Computed values

rhombohedral BaSc3B4O12 in R32 was studied in r2SCAN, where its cell volume per atom equals 11.6 Å^3/atom.
Within r2SCAN+rVV10, rhombohedral Ta6TlCs2Cl18 in R-3 is found to have a cell volume per atom of 25.9 Å^3/atom.
FeB-type LaSi in Pnma was studied in r2SCAN, where its cell volume per atom equals 25.9 Å^3/atom. Measurements on LaSi (Pnma) find a volume of 25.16 Å³/atom (diffraction).
monoclinic NiRbP in P21/m was studied in r2SCAN+rVV10, where its cell volume per atom equals 27.4 Å^3/atom.
Within r2SCAN, monoclinic HgAg2HF6 in Pc is found to have a cell volume per atom of 14.6 Å^3/atom.
Within r2SCAN+rVV10, orthorhombic Ag2BaAsS4 in I222 is found to have a cell volume per atom of 23.9 Å^3/atom.
rhombohedral Ta6ScCl18 in R-3 was studied in r2SCAN, where its cell volume per atom equals 25.0 Å^3/atom.
Within r2SCAN+U, monoclinic MnBi2TeO8 in C2/m is found to have a cell volume per atom of 13.6 Å^3/atom.
Within r2SCAN+U, triclinic Ni3Mn2VP6O24 in P1 is found to have a cell volume per atom of 11.8 Å^3/atom.
La4SnSi3 in Cm was studied in r2SCAN, where its cell volume per atom equals 27.4 Å^3/atom.
Within r2SCAN+rVV10, triclinic NpCsCl6 in P-1 is found to have a cell volume per atom of 30.3 Å^3/atom.
orthorhombic Pu2Ba3O5S2 in Cmcm was studied in r2SCAN, where its cell volume per atom equals 20.6 Å^3/atom.
Cr3Ni13 in Amm2 was studied in r2SCAN, where its cell volume per atom equals 11.0 Å^3/atom.
Within r2SCAN, spinel iron chromium sulfide in Fd-3m is found to have a cell volume per atom of 17.7 Å^3/atom. Experimentally, it has a volume of 17.83 Å³/atom (diffraction).
triclinic ScMg2I6 in P-1 was studied in r2SCAN+rVV10, where its cell volume per atom equals 34.6 Å^3/atom.
monoclinic CrO2F2 in C2/m was studied in r2SCAN+rVV10, where its cell volume per atom equals 12.0 Å^3/atom. Measurements on CrO2F2 (P21/c) find a volume of 12.49 Å³/atom (153 K, diffraction).
Within r2SCAN, HfRuRhSn in I-4m2 is found to have a cell volume per atom of 16.6 Å^3/atom.
half-Heusler PdErSb was studied in revTPSS, where its cell volume per atom equals 22.6 Å^3/atom.
Within r2SCAN+rVV10, rhombohedral UY3Tl3Se8 in R-3m is found to have a cell volume per atom of 30.4 Å^3/atom.
Within r2SCAN+rVV10, AgTa2Se2S4 in C2/m is found to have a cell volume per atom of 21.0 Å^3/atom.
Within r2SCAN+rVV10, monoclinic Cs3Ge2H4 in C2/c is found to have a cell volume per atom of 32.8 Å^3/atom.
orthorhombic C6H3ClN3S2Se2 in P212121 was studied in r2SCAN+rVV10, where its cell volume per atom equals 14.4 Å^3/atom. When it is measured, the volume is 15.08 Å³/atom (295 K, diffraction).
Within r2SCAN+rVV10, NbI3 in C2/c is found to have a cell volume per atom of 36.4 Å^3/atom.
monoclinic Y4N2S in C2/m was studied in r2SCAN, where its cell volume per atom equals 19.4 Å^3/atom.